First-principles data

formula & space group & system & theory & remark & result & measured \\
\hline
pseudowollastonite-type SrSiO$_{3}$ & - & +0.8% biaxial strain in the (100) plane & HSE06 & without LO-TO splitting & top zone-centre optical mode 1149 cm-1 & - \\
HgZn5S4Se2 & P3m1 & - & PET-OMat-S (machine-learned potential) & - & lowest zone-center optical phonon frequency (negative if imaginary) 26.36 cm-1; average lattice thermal conductivity at 300 K 2.728 W/m·K; κ$_{L}$ (⊥ c, 300 K) 3.362 W/m·K; c-axis κ$_{lat}$ at 300 K 1.459 W/m·K; direction-averaged lattice contribution to the thermal conductivity at 300 K with every element isotopically pure 2.807 W/m·K & - \\
magnesium cadmium zinc sulfide Mg$_{2}$CdZnS$_{4}$ & R3m, no. 160 & - & SG4 & - & E$_{form}$ -0.95 eV/atom & - \\
Zr$_{4}$CN$_{3}$ & Cmmm, no. 65 & - & r2SCAN & - & theoretical bandgap energy 0.00 eV & - \\
Ti-Ir-Co-Al compound TiIrCoAl & F-43m, no. 216 & at 8 GPa & HSE06 & without LO-TO splitting & top zone-centre optical mode 345 cm-1 & - \\
Zr-Ir-Cd compound Zr$_{2}$Ir$_{3}$Cd$_{2}$ & R-3m, no. 166 & - & r2SCAN & without LO-TO splitting & top zone-centre optical mode 201 cm-1 & - \\
In3TiRh4 & P4/mmm & - & PBEsol & - & theoretical bandgap energy 0.00 eV & - \\
La4SnGe3 & Cm & -1% biaxial strain in the (010) plane & TASK & - & average DOS within approximately ±0.2 eV of the Fermi level 0.679 states/eV per atom & - \\
KNO$_{3}$ & Pmmn, no. 59 & - & r2SCAN+rVV10 & - & theoretical direct band gap 3.792 eV & - \\
AgBC$_{4}$N$_{4}$ & P-43m, no. 215 & -3% uniaxial strain along [001], other dimensions held & PBEsol & - & lowest zone-center optical phonon frequency (negative if imaginary) 16.84 cm-1; average high-frequency dielectric constant 2.711; directionally averaged long-wavelength refractive index 1.646; optical anisotropy Δn (n$_{e}$ − n$_{o}$) -0.017 & - \\
half-Heusler VCoGe & - & - & HSE06 & - & theoretical bandgap energy 1.64 eV & - \\
Na4Au2PAs & Amm2 & - & PBEsol & - & isotropic shear modulus μ (Hill approximation) 16.85 GPa; E$_{VRH}$ 43.48 GPa; VRH Poisson's ratio 0.290; longitudinal sound speed in the polycrystalline material 3.180 km/s; transverse elastic wave velocity in the polycrystal 1.728 km/s & - \\
LaYSbC$_{2}$ & I4mm, no. 107 & - & PBEsol & doubtful & average DOS within approximately ±0.2 eV of the Fermi level 0.372 states/eV per atom & - \\
scandium indium aluminum nitride ScInAl$_{2}$N$_{4}$ & C2/m, no. 12 & - & r2SCAN & - & lattice parameter a 10.20 Å; b 3.061 Å; unit-cell edge length c 5.257 Å; theoretical density 5.537 g/cc; average nearest-neighbour interatomic distance 2.109 Å; ∠(a, c) of the conventional cell 99.81 deg & - \\
Mg3Zn3S2Te4 & P1 & - & PET-OMat-S+D3(BJ) (machine-learned potential) & - & K$_{0}$ 48 GPa & - \\
CaNi2InZn2 & P-3m1 & - & WC & - & average DOS within approximately ±0.2 eV of the Fermi level 0.422 states/eV per atom & - \\
sodium yttrium silver selenide NaY$_{2}$AgSe$_{4}$ & P2/m, no. 10 & -1% uniaxial strain along [010] & r2SCAN & - & elastic strain energy 0.663 meV per atom; σ$_{uniaxial}$ (tensile > 0) -0.858 GPa & - \\
Sc-In-Al compound ScIn$_{2}$Al & P4/mmm, no. 123 & - & r2SCAN & without LO-TO splitting & top zone-centre optical mode 245 cm-1 & - \\
Mg-Sc-In compound Mg$_{2}$ScIn & P4/mmm, no. 123 & - & HSE06 & - & E$_{form}$ -0.29 eV/atom & - \\
cesium niobium chloride CsNbCl$_{6}$ & R-3, no. 148 & at 8 GPa & GAM & - & mean atomic volume 23.4 Å³/atom & - \\
Sn6SiO8 & F-43m & - & r2SCAN & - & mean atomic volume 18.5 Å³/atom & Sn6SiO8 (P63mc): volume = 18.77 Å³/atom (diffraction) \\
zirconium nitride ZrN & P6$_{3}$/mmc, no. 194 & - & r2SCAN & - & theoretical bandgap energy 0.00 eV & ZrN (phase not stated): band gap = 0 eV (metallic, no gap) \\
Ba-La-Co compound BaLa$_{2}$Co & R3m, no. 160 & - & HSE06 & - & theoretical bandgap energy 0.00 eV & - \\
radium lanthanum bismuth oxide Ra$_{2}$LaBiO$_{6}$ & C2/m, no. 12 & - & PBEsol & - & Debye temperature from elastic constants 285.5 K & - \\